DFT results

Q: What does r2SCAN give for a neutral O vacancy (VO) (site 2 of 4) in NaAuS2O8 in P21/c, #14 (48-atom supercell, elemental reference states)?
A: The formation energy is 1.60 eV.

Q: What does MS-B86bl give for Ag on the Cu site (AgCu) (site 3 of 3) in NiCu2Zn3 in P-3m1, #164 (1 out of 12) (remark: doubtful: it includes the strain energy of another functional's geometry)?
A: The substitution energy is 0.33 eV.

Task: estimate the r2SCAN+SOC result for a neutral In-on-Ga antisite in Hf2Pd2Cu2InGa in P-4m2 (32-atom cell).
Answer: density of states within about 0.4 eV of the Fermi level 0.358 states/eV per atom

Task: estimate the SOGGA result for ZrNi2Cu in I4/mmm, #139.
Answer: density of states within about 0.4 eV of the Fermi level 0.447 states/eV per atom

Q: What does PBEsol give for Sc8AsPS4 in Amm2?
A: The formation energy is -1.62 eV per atom.

Q: What does HISS give for a neutral Ca vacancy in Ba2CaAu in P4/mmm (32-atom cell)?
A: The density of states within about 0.4 eV of the Fermi level is 0.868 states/eV per atom.

Task: estimate the optB88-vdW result for NiAs-type aluminium phosphide.
Answer: computed band gap 0.00 eV
In experiments on AlP (F-43m), the band gap is 2.45 eV (300 K, indirect absorption edge).

Task: estimate the r2SCAN result for Zn on the Au site (ZnAu) in Au2AgIn2Sn in P-4m2, #115 (1 out of 8).
Answer: density of states within about 0.4 eV of the Fermi level 0.339 states/eV per atom

Task: estimate the AM05 result for Sb on the P site (SbP) (site 3 of 3) in La2Ni4GeP3 in Cmm2, #35 (1 out of 9) (remark: doubtful: it includes the strain energy of another functional's geometry).
Answer: substitution energy 0.94 eV

Q: What does r2SCAN give for SrTaNiAs2 in F222?
A: The density of states within about 0.4 eV of the Fermi level is 0.643 states/eV per atom, the shear modulus (Hill average) is 27.38 GPa, the Young's modulus (Hill average) is 73.63 GPa, the Poisson's ratio (Hill average) is 0.345, the longitudinal speed of sound in a polycrystal is 3.884 km/s and the transverse speed of sound in a polycrystal is 1.891 km/s.

Q: What does PBEsol give for the (110) surface of SrNiSi in P213 (8.8 Å film)?
A: The density of states within about 0.2 eV of the Fermi level is 0.478 states/eV per atom.

Task: estimate the HISS+SOC result for an atomically thin sheet of TaGaOCl4 in C2, #5 (3-layer-thick film).
Answer: computed band gap 3.04 eV

Task: estimate the HSE06 result for the (11-20) surface of CdGa2HfO6 in P-3m1 (5.1 Å film).
Answer: surface energy 0.89 J/m²

Q: What does PBEsol+DMFT give for Nb on the Sn site (NbSn) in cobalt distannide in I4/mcm, #140 (dopant: Nb, 25%)?
A: The largest lasting moment of a d shell in the paramagnet is 0.178 μB and the largest instantaneous moment of a d shell is 1.726 μB.

Task: estimate the PET-OMat-S (machine-learned potential) result for Zn on the Co site (Zn_Co) in A15 V3Co (1 out of 8).
Answer: substitution energy 0.84 eV

Task: estimate the N12 result for Co3Ni2 in R-3m, #166 (remark: doubtful: it includes the strain energy of another functional's geometry).
Answer: formation energy 0.01 eV per atom

Task: estimate the mBEEF result for a neutral Al vacancy (VAl) in ZnGa8Al2 in P4/mmm, #123 (33-atom supercell, elemental reference states) (remark: doubtful: it includes the strain energy of another functional's geometry).
Answer: formation energy 0.17 eV

Q: What does EV93 give for YW4Cu3O12 in Im-3, #204?
A: The density of states within about 0.4 eV of the Fermi level is 0.466 states/eV per atom.

Task: estimate the HSE12s+SOC result for FrKCl2 in R-3m.
Answer: computed band gap 5.79 eV

Q: What does BEEF-vdW give for C on the O site (CO) (site 1 of 2) in KSrNb2O6 in Cmmm, #65 (1 out of 18) (remark: doubtful: it includes the strain energy of another functional's geometry)?
A: The substitution energy is 6.01 eV.

Task: estimate the optB88-vdW result for ordered LaGa0.5Al2.5 in Amm2, #38.
Answer: density of states within about 0.4 eV of the Fermi level 0.348 states/eV per atom

Q: What does HLE17 give for the (010) surface of BaHOBr in Pnma (8.6 Å film)?
A: The computed smallest direct gap is 5.442 eV.

Q: What does r2SCAN give for Hg on the In site (HgIn) (site 1 of 3) in In6GaSb7 in C2/m, #12 (1 out of 18)?
A: The density of states within about 0.4 eV of the Fermi level is 0.545 states/eV per atom.

Task: estimate the HISS result for Al substituting for Ga in Sc3GaO in P63/mmc (1 in 6).
Answer: density of states within about 0.4 eV of the Fermi level 0.632 states/eV per atom